First-principles data

| Compound | Symmetry | System | Functional | Remark | Result | experiment |
|---|---|---|---|---|---|---|
| CoBr2 | P-3m1 | - | PBE0 | in its own antiferromagnetic order | magnetic moment per atom 0.00 Bohr magnetons per atom | - |
| erbium aluminum garnet (ErAG) | - | - | DFT-LDA | - | cell length a 11.805 Å | a = 11.993 Å (garnet) |
| lead hafnate | Pbam, orthorhombic | structure relaxed with r2SCAN+D4 | r²SCAN | - | electronic dielectric constant 5.56 | - |
| Bi1 Cd1 Cl1 O2 | P2₁/m, monoclinic | - | HSE06+D3 | - | atomic volume 18.2 Å3/atom | volume 18.65 Å³/atom (293 K, diffraction) |
| B1 In2 O12 P3 | P6₃/m, hexagonal | - | AM05 | - | theoretical band gap E_g 4.13 eV | - |
| η-Ti₄Ni₂O | - | - | r2SCAN+rVV10 | - | isotropic modulus of rigidity 103 GPa; polycrystalline elastic modulus E 258 GPa; orientation-averaged Poisson's ratio 0.257; C11 310 GPa; C12 110 GPa; C13 110 GPa | Ti4Ni2O (phase not stated): Young's modulus 261.9 GPa (reaction phase in brazed joint, nanoindentation) |
| rock-salt strontium selenide | Fm3̄m, cubic | - | revPBE | - | theoretical band gap E_g 2.40 eV | band gap 3.81 eV (NaCl type, single crystal, 2 K, indirect, X conduction band to Γ valence band) |
| spinel FeV₂O₄ | - | - | rVV10 | - | spin magnetic moment μ_S on the iron atom 3.08 Bohr magnetons; spin magnetic moment μ_S on the vanadium atom 1.47 Bohr magnetons | ordered moment 0.85 μB (spinel, for V) |
| copper diphosphide | P2₁/c, monoclinic | - | r2SCAN+D4 | - | formation energy from the elements -0.17 eV per atom | formation enthalpy -29 kcal/mol (298 K) |
| B2 YMg | - | - | HSEsol | - | formation energy from the elements -0.12 eV per atom | formation enthalpy -25.2 kJ/mol (powder) |
| CsCl-type LaAg | Pm3̄m, cubic | - | revPBE | - | isotropic modulus of rigidity 14.8 GPa; polycrystalline elastic modulus E 40.2 GPa; orientation-averaged Poisson's ratio 0.356; C11 58.3 GPa; C12 40.6 GPa; C13 40.6 GPa | C11 60.3 GPa (270 K, elastic constant measurement), C12 43.2 GPa (270 K, elastic constant measurement) |
| AgI | F-43m | on the r2SCAN+rVV10 structure | r2SCAN+rVV10 with independent particles and HSE06's gap, at 589 nm | - | refractive index (RI) 2.27; Δn 0.000 | refractive index 2.22 (sphalerite, at 589 nm); AgI (iodyrite, P63mc): size of the birefringence 0.01 (single crystal, at 589 nm) |
| Eu1 Ge1 K1 S4 | P2₁, monoclinic | - | r²SCAN | - | cohesive energy E_coh 3.98 eV per atom | - |
| cesium tetrachloromercurate | Pnma, orthorhombic | - | HSE06, corrected for spin-orbit coupling | - | formation energy from the elements -1.56 eV per atom | - |
| rock-salt rubidium bromide | Fm3̄m, cubic | - | HSE06+D3 | - | C33 41.6 GPa; C44 3.4 GPa; C66 3.4 GPa | C44 3.8 GPa (295 K) |
| ThO2 | Fm-3m | on the r2SCAN structure | r2SCAN0 | - | theoretical band gap E_g 7.17 eV | band gap 5.4 eV (fluorite (cubic), single crystal, spectroscopic ellipsometry) |
| Tl-2212 (Tl2212) | - | - | optB86b-vdW | - | formation energy from the elements -1.69 eV per atom | - |
| zirconium triselenide | P2₁/m, monoclinic | - | r2SCAN+rVV10 | - | cohesive energy E_coh 4.76 eV per atom | - |
| K2PdSe10 | Pbam | - | vdW-DF3-opt2 | - | theoretical minimum direct energy gap 0.54 eV | - |
| KInSe2 | C2/c | on the r2SCAN+rVV10 structure | mBJ | - | theoretical minimum direct energy gap 2.69 eV | KInSe2 (C2/c): optical gap 2.71 eV (at an unstated temperature, from a Tauc plot of absorption, on a film) |
| Ba1 In2 La2 Se7 | Pbam, orthorhombic | geometry optimized at the r²SCAN+rVV10 level | G0W0 from PBE | - | theoretical minimum direct energy gap 1.64 eV | - |
| BaGa2Ge2O8 | P21/c | - | HSE06+D3 | - | theoretical band gap E_g 5.39 eV | - |
| KEuSiS4 | P21 | - | r2SCAN+rVV10 | - | spin magnetic moment μ_S on the europium atom 6.34 Bohr magnetons | - |
| strontium selenate | P2₁/c, monoclinic | - | MS2 | - | atomic volume 14.6 Å3/atom | volume 14.52 Å³/atom (diffraction) |
| zircon-type cerium orthovanadate | - | - | DFT-LDA | - | magnetic moment per atom 0.17 Bohr magnetons per atom | - |
| orpiment (diarsenic trisulfide) | - | - | SCAN | - | cell length a 4.396 Å; b lattice parameter 9.934 Å; lattice parameter c 12.189 Å; interaxial angle β 110.67 ° | a = 4.263, b = 9.606, c = 12.184 Å (monoclinic alpha (orpiment), 300 K, P21/c setting, synchrotron powder XRD, on the paper's own axes) |
| Ni3Sn-type lanthanum trialuminide | P6₃/mmc, hexagonal | - | PBE0 | - | atomic volume 22.2 Å3/atom | - |
| brownmillerite dicalcium ferrite | - | - | HSEsol | - | theoretical band gap E_g 3.16 eV | - |
| aluminum trichloride | C2/m, monoclinic | - | revPBE | it relaxed far from the starting structure | formation energy from the elements -1.46 eV per atom | formation enthalpy -166.2 kcal/mol (298 K) |
| chromium(III) oxychloride | Pmmn, orthorhombic | - | optB88-vdW | - | theoretical minimum direct energy gap 1.33 eV | band gap 3.2 eV |
| anatase titania | I4₁/amd, tetragonal | - | HSEsol | the highest polar mode's | frequency of the q = 0 transverse optical mode 441 1/cm | - |
| rhombohedral perovskite lanthanum aluminum oxide | - | - | optB86b-vdW | - | theoretical minimum direct energy gap 4.02 eV | band gap 5.6 eV (single crystal, optical measurement) |